Simulation summary

With LDA, we obtain for a NiAgIn(11-20) slab (P3m1, #156) (4.4 Å film) a density of states within about 0.2 eV of the Fermi energy of 0.664 states/eV per atom.
With PET-OMat-S (machine-learned potential), we obtain for VGaO3 (R32, #155) a G_VRH of 73.45 GPa, an E_Hill of 195.8 GPa, a c11 of 315.9 GPa, a c12 of 170.1 GPa, a c13 of 129.4 GPa and a c33 of 277.4 GPa.
Calculations on ordered Li2Se0.5S0.5 (P4/mmm, #123) with PBEsol yield a density ρ of 2.361 g/cc, a mean nearest-neighbour distance of 2.493 Å, a Se–neighbour distance averaged over the 8 closest atoms of 2.542 Å and a S–neighbour distance averaged over the 8 closest atoms of 2.483 Å.
Calculations on Na6ZnSe4 (P6_3mc, #186) with PBE yield a calculated maximum gap around the Fermi energy of 1.653 eV and a calculated highest occupied to lowest unoccupied eigenvalue gap of 1.653 eV. As measured, Na6ZnSe4 (P63mc) has a band gap of 3.0 eV (powder, diffuse reflectance).
With PBEsol, we obtain for a neutral Al-on-Ga antisite in GaAlNAs (P3m1) (36-atom cell) a largest atomic shift in the host crystal of 0.037 Å.
Calculations on a TiGeO4(001) slab (P2_1/c, #14) (9.8 Å film) with CHGNet 0.3.0 (machine-learned potential) yield a specific surface energy of 0.74 J/m².
Calculations on F_O in t-zirconium oxide (1 in 16) with LDA yield an a of 3.576 Å, a lattice constant c of 5.073 Å, a ⟨d⟩ from the doped site to its 10 NNs of 2.405 Å and a per-atom volume change ΔV/V_0 of 0.289 %.
Calculations on a (110)-oriented film of indium(III) arsenide (InAs) (about 11 Å thick, with P for the outermost As) with PBEsol yield an ionization potential (IP) of 5.02 eV.
With PBEsol, we obtain for a neutral Te vacancy (next to 1 Bi and 2 Sb) in a sheet of BiSbSeTe2 (20-atom cell) a thickness excluding van der Waals radii of 7.068 Å, a mean radial displacement of the defect's first coordination shell (positive outward) of -0.083 Å and a largest atomic shift in the host crystal of 0.182 Å.
With SCAN, we obtain for ordered W0.25Mo0.75Te2 (Pm, #6) a density of states within about 0.4 eV of the Fermi energy of 0.297 states/eV per atom.
With LDA, we obtain for a CoWP(010) slab (Pnma, #62) (3.8 Å film) a work function of 4.85 eV.
Calculations on a PbSnSSe(11-20) slab (R3m, #160) (6.3 Å film) with PBEsol yield a specific surface energy of 0.46 J/m².
With PBE, we obtain for V substituting for Zr (site 1 of 2) in HfNbZr2Ti2N6 (Pm) (1 in 4) a density of states within about 0.4 eV of the Fermi energy of 0.425 states/eV per atom, a spin polarization ratio near the Fermi energy of 3.53 %, a total magnetization of the cell of 1.141 μB and a largest atomic spin magnetic moment of 1.474 μB.
Calculations on PtNi3Ge2Si2 (Amm2, #38) with PBE yield a density of states within about 0.4 eV of the Fermi energy of 0.296 states/eV per atom.
Calculations on a (10-10)-oriented film of zinc telluride (ZnTe) (about 7 Å thick) with PBEsol yield an a of 4.278 Å, a unit-cell parameter b of 7.044 Å, a mean nearest-neighbour distance of 2.558 Å and a thickness excluding van der Waals radii of 5.390 Å.
Calculations on rock salt scandium mononitride (Fm-3m, #225) with PBE0 yield a calculated VBM–CBM gap of 1.60 eV. Experimentally, it has a band gap of 0.9 eV.
Calculations on an ordered GaP0.5Sb0.5(11-20) slab (R-3m, #166) (7.4 Å film) with PBE yield a mean nearest-neighbour distance of 2.569 Å, a slab thickness between the outermost nuclei of 5.838 Å and a min. internuclear distance of 2.380 Å.
With PBEsol, we obtain for Ba4Zr2HfPbO12 (I4/mmm, #139) (remark: doubtful) a conduction-band effective mass of 0.49 m₀.
Calculations on La_Ba in Ba2ZrPbO6 (Fm-3m, #225) (1 in 8) with PBE (remark: doubtful: it includes the strain energy of another functional's geometry) yield a substitution energy of -0.13 eV.
Calculations on a 2D form of PbFCl-type bismuthyl bromide (1 layer) with HSE06@PBE yield a calculated smallest direct gap of 4.023 eV. In experiments on bulk BiOBr (P4/nmm), the smallest direct gap is 3.0 eV (293 K, optical absorption).
Calculations on ordered In0.5Ga0.5N (P3m1, #156) with r2SCAN+rVV10 yield a calculated VBM–CBM gap of 0.64 eV. Experimentally, In0.5Ga0.5N (alloy, wurtzite, P63mc) has a band gap of 1.75 eV (film, 295 K, optical absorption).
Calculations on a 2D form of indium monotelluride (InTe) (P-6m2, #187) (2 layers) with PBE+D3(BJ) yield a mean nearest-neighbour distance of 2.815 Å, a thickness excluding van der Waals radii of 14.29 Å and a mean spacing of neighbouring layers of 8.704 Å.
With MACE-MPA-0 (machine-learned potential), we obtain for neutral V_Ga (site 1 of 3) in InGa3AlN5 (Cm, #8) (30-atom cell, from the pure elements) a defect formation energy of 6.70 eV.
Calculations on Sb4SeSTe4 (Pm, #6) with LDA yield a mean atomic volume of 28.9 Å^3/atom.
With HSE06@PBE, we obtain for a sheet of Li3AlGa2S6 (C2) (1 layer) a calculated VBM–CBM gap of 3.81 eV.
With r²SCAN, we obtain for an alpha-quartz silicon dioxide(0001) slab (P3_221, #154) (14.7 Å film) a calculated smallest direct gap of 4.221 eV. When bulk SiO2 (P42/mnm) is measured, the optical gap is 8.75 eV (single crystal, 290 K, optical absorption threshold).
With LDA, we obtain for an ordered Sc0.5Ga0.5N(11-20) slab (R-3m, #166) (4.7 Å film) an ionization potential (IP) of 4.17 eV.
Calculations on P_C in Na5C3N6 (Im-3m, #229) (1 in 6) with WC yield a substitution energy of 0.78 eV.
With PBEsol, we obtain for a MoGeSi(010) slab (P2_1/m, #11) (6.8 Å film) a density of states within about 0.2 eV of the Fermi energy of 0.368 states/eV per atom.
With r²SCAN, we obtain for a ZnBi(001) slab (Pbca, #61) (8.2 Å film) (remark: doubtful: it includes the strain energy of another functional's geometry) a specific surface energy of 0.25 J/m².
Calculations on an ordered Sn0.25Si0.25Ge0.5(11-20) slab (R3m, #160) (8.2 Å film, hydrogen-capped) with PBEsol yield an ionization potential (IP) of 4.52 eV.
With HSE06@PBE, we obtain for a (010)-oriented surface of magnesium silicon phosphide (MgSiP2) (Pna2_1, #33) (8.1 Å film) a calculated smallest direct gap of 2.411 eV. Measurements on bulk MgSiP2 (chalcopyrite, I-42d) find a band gap of 2.03 eV.